Calculated properties

PBEsol+U+V (U and V by linear response) predicts that rhombohedral AgMnCl3 (R3c, #161) (element: Mn) has a highest PBEsol+U+V on-site magnetic moment of 4.48 μ_B. DFT-PBE gives rhombohedral palladium(II) chloride (R3m, #160) a calculated band gap E_g of 1.34 eV. vdW-DF-cx gives trigonal BiSnBr2 (P-3m1, #164) a ΔE_f of -0.52 eV/atom. DFT-PBE predicts that PrCd2 (Fd-3m) (remark: 4f moments left out) has a net magnetization of 0.00 Bohr magnetons per atom. DFT-r2SCAN predicts that RaCuO2 (Cmcm) has a net magnetization of 0.00 Bohr magnetons per atom. DFT-HSE06 gives rhombohedral KAsTe2 (R-3m, #166) a calculated E_g (direct) of 1.62 eV and a calculated E_g^SOC of 1.15 eV. When BaBe2Si2O7 (Pmn21) is measured, the volume is 11.16 Å³/atom (293 K, diffraction). DFT-r2SCAN predicts that orthorhombic BaBe2Si2O7 (Fmm2, #42) has a V/N of 11.2 Å3/atom. DFT-r2SCAN gives rhombohedral CaCdF4 (R-3m, #166) a calculated band gap E_g of 5.17 eV.